Calculated properties

compound & symmetry & method & magnetic moment [μB/atom] & experiment \\
\hline
monoclinic PaMnRbO5 & Cc & r2SCAN+U & 0.4 & - \\
cubic GaIrCoSc & F-43m & r2SCAN meta-GGA & 0.0 & - \\
AgCu3Cr4O12 & Im-3 & r2SCAN+U & 0.0 & - \\
monoclinic Ag2Y6N & P21/c & r2SCAN meta-GGA & 0.0 & - \\
orthorhombic Ga4Rh5Cr & Pmmm & r2SCAN meta-GGA & 0.0 & - \\
cubic CrEu2H6 & Fm-3m & r2SCAN meta-GGA & 1.3 & - \\
rhombohedral Fe3VP6O24 & R3 & r2SCAN+U & 0.3 & - \\
W2O2(PO4)(P2O7) & P-1 & r2SCAN+U & 0.1 & - \\
HfTiAu2 & P4mm & r2SCAN meta-GGA & 0.0 & - \\
cubic PuLaK2O6 & Fm-3m & r2SCAN meta-GGA & 0.0 & - \\
tetragonal SnTiCu2 & P4/mmm & r2SCAN meta-GGA & 0.0 & - \\
Fr3Co2Cl8 & R-3m & r2SCAN+U+rVV10 & 0.0 & - \\
monoclinic MoSc2 & C2/m & r2SCAN meta-GGA & 0.2 & - \\
orthorhombic In9Zn4Sc11 & Cmmm & r2SCAN meta-GGA & 0.0 & - \\
orthorhombic Ag3LaBa & Cmcm & r2SCAN meta-GGA & 0.1 & - \\
trigonal NiHg2Rb3Cl9 & P-3m1 & r2SCAN+U+rVV10 & 0.0 & - \\
monoclinic CoYLa & Cm & r2SCAN meta-GGA & 0.0 & - \\
tetragonal Pd12Mn3Mo & P4/mmm & r2SCAN meta-GGA & 0.9 & - \\
monoclinic Mn5PbCl12 & C2/m & r2SCAN+U+rVV10 & 0.3 & - \\
tetragonal Pt9Fe2Cr & P4/mmm & r2SCAN meta-GGA & 0.0 & - \\
hexagonal Sc15Si9C & P63mc & r2SCAN meta-GGA & 0.0 & - \\
monoclinic Np2RhLi3Se6 & C2/m & r2SCAN meta-GGA & 0.7 & - \\
cubic Ga6MnLa2 & Fm-3m & r2SCAN meta-GGA & 0.3 & - \\
NbFeRhPt & Pmmm & r2SCAN meta-GGA & 0.5 & - \\
Ni2MnSi & I-4m2 & r2SCAN meta-GGA & 0.0 & - \\
cubic Pd3Gd & Pm-3m & r2SCAN meta-GGA & 0.0 & saturation moment per atom = 1.75 μB (cubic AuCu3 type, 1.8 K, isothermal magnetisation) \\
tetragonal MnSrCl4 & I41/amd & r2SCAN+U+rVV10 & 0.0 & - \\
Ti6PdGaN2 & Fm-3m & r2SCAN meta-GGA & 0.2 & - \\
CrMnAl2 & P4mm & r2SCAN meta-GGA & 0.2 & - \\
triclinic Ni9ZnO10 & P-1 & r2SCAN+U & 0.1 & - \\
monoclinic UTlK2Br6 & C2/m & r2SCAN+U & 0.3 & - \\
monoclinic CoHfSc & C2/m & r2SCAN meta-GGA & 0.0 & - \\